First-principles data

Formula  Space group  Case  expt.  Functional  Result
Hf1 Si4 Ti1  Amm2, No. 38  Ga_Si (site 3 of 4), 12.5% Ga-doped  -  DFT (PBEsol)  lattice constant a 3.608 Å; lattice constant b 3.611 Å; lattice constant c 13.88 Å; mean distance from the doped site to its 8 nearest neighbours 2.658 Å; change in volume per atom 0.966 %
As1 Ga2 In2 Sb3  R3m, No. 160  -  -  r2SCAN meta-GGA  lattice constant a 4.410 Å; lattice constant c 43.43 Å
O4 Si1 Sn1  Cmmm, No. 65  +1.5% biaxial strain in the (001) plane, {001} in the parent tetragonal cell  -  DFT (PBEsol)  lattice constant a 6.370 Å; lattice constant b 6.533 Å; lattice constant c 2.928 Å
theta-aluminum(III) oxide  -  Ce_Al (4-fold site), substituted fraction x = 1/12  -  DFT (PBE)  lattice constant a 12.07 Å; lattice constant b 3.035 Å; lattice constant c 5.840 Å; mean distance from the doped site to its 4 nearest neighbours 2.186 Å; change in volume per atom 7.215 %
Nb1 P2 Ta1  Pc, No. 7  -  -  DFT (PBEsol)  lattice constant a 4.688 Å; lattice constant b 4.688 Å; lattice constant c 6.111 Å
Al2 Cu1 Ni1  P4/mmm, No. 123  Ag_Cu, 25% Ag-doped  -  DFT (PBEsol)  lattice constant a 2.902 Å; lattice constant c 6.000 Å; mean distance from the doped site to its 14 nearest neighbours 2.762 Å; change in volume per atom 3.127 %
C3 Ge2 Si5  I-4m2, No. 119  N_C (site 1 of 2), 6.67% N-doped  -  DFT (PBEsol)  lattice constant a 3.336 Å; lattice constant c 24.82 Å; mean distance from the doped site to its 4 nearest neighbours 1.933 Å; change in volume per atom 0.253 %
Ge3 N8 Si2 Sn1  Pm, No. 6  -  -  r2SCAN meta-GGA  lattice constant a 7.964 Å; lattice constant b 3.076 Å; lattice constant c 8.071 Å
Ge5 Si3 Sn2  Imm2, No. 44  P_Ge (next to 4 Si), 20% P-doped  -  r2SCAN meta-GGA  lattice constant a 4.256 Å; lattice constant b 20.13 Å; lattice constant c 5.431 Å; mean distance from the doped site to its 4 nearest neighbours 2.326 Å; change in volume per atom -3.031 %
triiron carbide  Pnma, No. 62  Co_Fe (13-fold site), substituted fraction x = 1/24  -  DFT (PBEsol)  lattice constant a 4.931 Å; lattice constant b 6.680 Å; lattice constant c 4.373 Å; mean distance from the doped site to its 2 nearest neighbours 1.946 Å; change in volume per atom 0.041 %
Al1 Ga1 N2  Pmn2_1, No. 31  Fe_Ga, substituted fraction x = 1/8  -  DFT (PBEsol)  lattice constant a 3.147 Å; lattice constant b 5.452 Å; lattice constant c 5.092 Å; mean distance from the doped site to its 4 nearest neighbours 1.954 Å; change in volume per atom 0.081 %
Au1 Pt1 Sn2  P-3m1, No. 164  -  -  DFT (PBE)  lattice constant a 4.289 Å; lattice constant c 5.579 Å; density 11.76 g/cm³; mean distance to the nearest neighbour 2.786 Å; shortest distance between two atoms 2.784 Å
1T-PtSSe  -  -  -  PBE+D3(BJ)  lattice constant a 3.679 Å; lattice constant c 4.710 Å
Co1 Cu1 Si2  -  (010) film, around 11 Å in thickness, indices relative to the ordered structure's axes  -  DFT (PBEsol)  lattice constant a 3.325 Å; lattice constant b 5.180 Å; mean distance to the nearest neighbour 2.283 Å; height between the outermost atoms 10.01 Å
LiVO2  P4/mmm  -  -  DFT (PBEsol)  lattice constant a 2.882 Å; lattice constant c 3.876 Å
Li2TiGeO5  P4/nmm  -  a = 6.611, c = 4.437 Å (X-ray powder diffraction)  DFT (PBEsol)  lattice constant a 6.609 Å; lattice constant c 4.419 Å
Al1 As3 Ga3 P1  Cm, No. 8  Ge_Ga (next to 4 As), 8.33% Ge-doped  -  DFT (PBE)  lattice constant a 13.39 Å; lattice constant b 4.037 Å; lattice constant c 6.982 Å; mean distance from the doped site to its 4 nearest neighbours 2.515 Å; change in volume per atom 1.126 %
Al3 In1 O6  R3, No. 146  Zn_In, substituted fraction x = 1/4  -  DFT (PBEsol)  lattice constant a 4.942 Å; lattice constant c 13.29 Å; mean distance from the doped site to its 6 nearest neighbours 2.124 Å; change in volume per atom -1.123 %
lithium metagermanate  Cmc2_1, No. 36  -  a = 9.634, b = 5.481, c = 4.843 Å (diffraction, on the paper's own axes)  r2SCAN meta-GGA  lattice constant a 9.583 Å; lattice constant b 5.449 Å; lattice constant c 4.852 Å
In  Im-3m  Pb substituting for In, 1 in 32  -  DFT (PBE)  lattice constant a 3.821 Å; mean distance from the doped site to its 8 nearest neighbours 3.360 Å; change in volume per atom 0.887 %
Hf1 Nb2 O8 Zr1  Pm, No. 6  -  -  DFT (PBEsol)  lattice constant a 5.348 Å; lattice constant b 3.279 Å; lattice constant c 7.809 Å
Ge11 Si1  P3m1, No. 156  Ga_Si, substituted fraction x = 1/4  -  DFT (PBE)  lattice constant a 4.040 Å; lattice constant c 19.99 Å; mean distance from the doped site to its 4 nearest neighbours 2.464 Å; change in volume per atom -0.207 %
hafnium chloronitride  -  sheet  -  DFT (PBE)  lattice constant a 3.588 Å; height between the outermost atoms 6.228 Å
Mg7 Se1 Te6  R-3m, No. 166  -  -  DFT (PBE)  lattice constant a 4.179 Å; lattice constant c 71.60 Å
Cd1 Mg2 S4 Zn1  I-42m, No. 121  Mn_Zn, doped at 1 in 4, biaxially strained by +1.2% in the (001) plane  -  DFT (PBE)  lattice constant a 5.781 Å; lattice constant c 11.13 Å; mean distance from the doped site to its 4 nearest neighbours 2.412 Å; change in volume per atom 0.349 %
P4 Sr3  Cc, No. 9  -  -  DFT (PBEsol)  lattice constant a 5.790 Å; lattice constant b 17.20 Å; lattice constant c 7.641 Å
In2BAs3  P3m1  -  -  DFT (PBE)  lattice constant a 4.060 Å; lattice constant c 10.15 Å; density 5.330 g/cm³; mean distance to the nearest neighbour 2.385 Å; shortest distance between two atoms 2.061 Å
Al2 N5 Sc3  Immm, No. 71  C_N (next to 4 Al and 2 Sc), 20% C-doped  -  DFT (PBEsol)  lattice constant a 3.046 Å; lattice constant b 4.426 Å; lattice constant c 15.36 Å; mean distance from the doped site to its 6 nearest neighbours 2.182 Å; change in volume per atom 2.523 %
GaAlAsSb  Pmm2  -  -  DFT (PBEsol)  lattice constant a 4.177 Å; lattice constant b 4.178 Å; lattice constant c 5.912 Å; density 4.722 g/cm³; mean distance to the nearest neighbour 2.526 Å; mean distance from Ga to its 4 nearest neighbours 2.558 Å
Co6 Ti1 W1  P4/mmm, No. 123  Zr_Ti, substituted fraction x = 1/4  -  DFT (PBE)  lattice constant a 5.083 Å; lattice constant c 3.604 Å; mean distance from the doped site to its 12 nearest neighbours 2.603 Å; change in volume per atom 1.473 %
Cd1 Mg2 O4 Zn1  Amm2, No. 38  -  -  r2SCAN meta-GGA  lattice constant a 3.323 Å; lattice constant b 7.875 Å; lattice constant c 8.216 Å
stishovite (silicon(IV) oxide)  -  -  a = 4.18, c = 2.668 Å (stishovite)  DFT (PBE)  lattice constant a 4.233 Å; lattice constant c 2.693 Å